Calculated properties

Compound & Space group & System & Functional & Remark & Result & measured \\
\hline
Al$_{2}$CuIr & P4/mmm, #123 & at p = 4 GPa & PBEsol & - & relative change in volume ΔV/V$_{0}$ -2.095 % & - \\
SnSiC$_{2}$ & P6$_{3}$mc, #186 & - & LDA & - & directional harmonic mean hole mass ⟨1/m$_{h}$*⟩⁻¹ 0.482 m0 & - \\
Hf$_{2}$SSe$_{3}$ & P3m1, #156 & - & HSE06 & - & calculated minimum direct band gap 1.973 eV & Hf2SSe3 (alloy, P-3m1): band gap = 1.35 eV (300 K, optical absorption edge) \\
MgSiO3 & Imm2 & started as Imm2 & PBEsol & - & lattice parameter a 2.803 angstrom; b-axis length 10.56 angstrom; c-axis lattice parameter 5.845 angstrom; crystal density 3.852 g/cm3; average nearest-neighbour interatomic distance 1.815 angstrom; shortest Mg–X distance (X any atom) 1.992 angstrom & MgSiO3 (phase not stated): density = 3.192 g/cm³ (298 K, monoclinic crystals) \\
ScInN2 & R-3m & - & PBE & - & average electron effective mass 0.71 m0 & - \\
PbPd$_{2}$V & Fm-3m, #225 & - & PBE & not the ground state; doubtful & ΔH$_{f}$ -0.01 eV/atom & - \\
ScAlO3 & R3c & - & PBEsol & - & lattice parameter a 5.070 angstrom; c-axis lattice parameter 13.14 angstrom; crystal density 4.085 g/cm3; average nearest-neighbour interatomic distance 1.913 angstrom; shortest O–neighbor distance in the first coordination shell 1.877 angstrom; longest center-to-vertex distance in the O coordination polyhedron 2.195 angstrom & ScAlO3 (perovskite, Pnma): density = 4.28 g/cm³ \\
Mo$_{2}$WTa$_{2}$ & Fmmm, #69 & -0.8% [001] uniaxial strain & PET-OMAD-S (machine-learned potential) & - & average volume per atom 16.2 Å3/atom & - \\
InGaN2 & P3m1 & - & r²SCAN0 & - & calculated minimum direct band gap 2.167 eV & In0.5Ga0.5N (alloy, wurtzite, P63mc): band gap = 1.75 eV (film, 295 K, optical absorption) \\
altaite (PbTe) & - & - & PBEsol & - & calculated minimum direct band gap 0.650 eV & smallest direct gap = 0.32 eV (rocksalt, 300 K) \\
Ta$_{3}$HfSi$_{4}$ & Pmm2, #25 & - & LDA & - & average DOS within approximately ±0.2 eV of the Fermi level 0.410 states/eV per atom & - \\
Zr3Sn3N8 & R-3m & - & PBE & - & ΔH$_{f}$ -0.56 eV/atom & - \\
EuBa$_{2}$Si$_{6}$ & P-3m1, #164 & - & PET-OMat-S (machine-learned potential) & - & arithmetic mean of the Voigt and Reuss shear moduli 30.05 GPa; VRH Young's modulus 75.81 GPa; elastic stiffness coefficient c$_{11}$ 99.76 GPa; elastic stiffness coefficient c$_{12}$ 46.91 GPa; elastic stiffness coefficient c$_{13}$ 32.51 GPa; elastic stiffness coefficient c$_{33}$ 67.74 GPa & - \\
In$_{2}$SnTe$_{4}$ & - & two-dimensional (2D) nanosheet, lattice parameters set to SnSc$_{2}$Te$_{4}$ values & HSE06 & - & calculated electronic band gap 0.00 eV & - \\
AlGa$_{6}$P$_{3}$As$_{4}$ & R3m, #160 & +2% (0001) biaxial strain, out-of-plane dimension fixed & RPBE & - & calculated electronic band gap 0.98 eV & - \\
BiSc$_{3}$O$_{6}$ & R3, #146 & [0001] axis strained by +1.5%, remaining dimensions unchanged & HSE06 & - & calculated minimum direct band gap 4.260 eV & - \\